Q: What does PBEsol give for In₂O₃ (space group C2/m, no. 12)?
A: The V/N is 13.2 Å3/atom.
As measured, In2O3 (R-3c) has a volume of 12.61 Å³/atom (diffraction).

Task: estimate the PBE+D3(BJ) result for ReMoS₄ (space group P-6m2, no. 187).
Answer: V/N 17.0 Å3/atom

Task: estimate the PW91 result for ZnGeN₂ (space group R3m, no. 160).
Answer: V/N 12.1 Å3/atom
Experimentally, ZnGeN2 (Pna21) has a volume of 11.40 Å³/atom (diffraction).

Task: estimate the r2SCAN result for RuOsB₄ (space group Pmm2, no. 25) (biaxial ε∥ = -1%, (001) plane).
Answer: V/N 8.9 Å3/atom